Simulation summary

When InGa<sub>4</sub>AlN<sub>6</sub> (space group Cm, no. 8) (+2% uniaxial deformation along [100], cell otherwise fixed) is calculated with HSE06@PBE, the computed smallest direct gap is 2.737 eV. We ran DFT-r2SCAN on a nanosheet of Bi<sub>2</sub>InSbTe<sub>6</sub> and found that its computed smallest direct gap is 1.064 eV. When La<sub>2</sub>ScAlO<sub>6</sub> (space group P4/mmm, no. 123) is calculated with DFT-PBEsol, the computed smallest direct gap is 2.820 eV. When Hf<sub>3</sub>SnO<sub>8</sub> (space group Pmmm, no. 47) is calculated with HSE03, the computed smallest direct gap is 3.311 eV. When ordered GaSe<sub>0.5</sub>S<sub>0.5</sub> (space group R3m, no. 160) is calculated with HSE06@PBE, the computed smallest direct gap is 1.876 eV. When La2TaNbO8 (space group C2) (-1.5% biaxial strain in the (100) plane) is calculated with DFT-r2SCAN, the computed smallest direct gap is 4.401 eV. We ran HSE06@PBE on ordered Sn<sub>0.1</sub>Si<sub>0.4</sub>Ge<sub>0.5</sub> (space group Cm, no. 8) (-1% uniaxial strain parallel to [001]) and found that its computed smallest direct gap is 1.178 eV. We ran DFT-HSE06 on alpha-PbO (space group P4/nmm) (-1.5% biaxial strain in the (001) plane, other dimensions held) and found that its computed smallest direct gap is 3.129 eV. In the lab, unstrained PbO (P4/nmm) shows a smallest direct gap of 2.84 eV (300 K, optical absorption). We ran DFT (LDA) on wurtzite ZnS (sheared by +3.6% between the [11-20] and [1-100] axes) and found that its computed smallest direct gap is 1.736 eV. In the lab, unstrained ZnS (2H, P63mc) shows a band gap of 3.91 eV (2 K, gap at Gamma). We ran GW (G0W0 from PBE) on H2CdO2 (space group P-3m1) (+0.5% biaxial strain in the (0001) plane) and found that its computed smallest direct gap is 3.978 eV. We ran HSE06@PBE on YAlO3 (space group R32) and found that its computed smallest direct gap is 6.163 eV. We ran HSE06@PBE on Rb<sub>2</sub>PbO<sub>3</sub> (space group Cmcm, no. 63) (+1.6% uniaxial strain parallel to [100]) and found that its computed smallest direct gap is 2.773 eV. We ran HSE06@PBE on In2GaAlP4 (space group Fmm2) and found that its computed smallest direct gap is 1.975 eV. When tetragonal BaTiO<sub>3</sub> (lattice parameters set to PbTiO<sub>3</sub> values) is calculated with GW (G0W0 from PBE), the computed smallest direct gap is 4.171 eV. In the lab, unstrained BaTiO3 (tetragonal, P4mm) shows a smallest direct gap of 3.05 eV (single crystal, 298 K, from k^2 extrapolation, optical absorption edge). When α-GaN is calculated with PW91, the computed smallest direct gap is 1.719 eV. Experimentally, GaN (P63mc) has a band gap of 3.4 eV (bulk). When HgCdSeTe (space group P3m1, no. 156) is calculated with PBE0, the computed smallest direct gap is 1.133 eV. When C11Si (space group Cm) is calculated with DFT-PBEsol, the computed smallest direct gap is 2.426 eV. When rock-salt GeTe is calculated with PBE+SOC, the computed smallest direct gap is 0.243 eV. When InGaSe2 (space group I222) (on the lattice of InGaTe2) is calculated with DFT-PBE, the computed smallest direct gap is 0.528 eV. When BaSrHf2O6 (space group No. 123) (biaxial ε_∥ = -0.8%, (110) plane) is calculated with PBE0@PBE, the computed smallest direct gap is 6.385 eV. We ran HSE06@PBE on Li<sub>2</sub>CdSiS<sub>4</sub> (space group I-4, no. 82) and found that its computed smallest direct gap is 4.258 eV. Experiment gives Li2CdSiS4 (orthorhombic, Pmn21) a band gap of 3.76 eV. When Cs<sub>2</sub>In<sub>2</sub>Br<sub>3</sub>F<sub>3</sub> (space group R3m, no. 160) is calculated with PBE0, the computed smallest direct gap is 4.416 eV. When Pb2ZrHfO6 (space group Fm-3m) is calculated with GW (G0W0 from PBE), the computed smallest direct gap is 2.496 eV. We ran DFT-r2SCAN on SnHfO<sub>4</sub> (space group P-42<sub>1</sub>m, no. 113) (+3% uniaxial strain parallel to [110]) and found that its computed smallest direct gap is 3.183 eV.